We ran r2SCAN+D4 on orthorhombic MgAl2O4 [Imma] (remark: without LO-TO splitting) and found that its highest zone-center phonon is 780 cm-1. Experimentally, MgAl2O4 (cubic spinel, Fd-3m) has a highest zone-centre phonon of 782 cm⁻¹ (single crystal, Raman spectroscopy).
We ran GGA-PBEsol on LiPd [P-6m2] (+3% biaxial strain in the (10-10) plane, other dimensions held) (remark: without LO-TO splitting) and found that its highest zone-center phonon is 361 cm-1.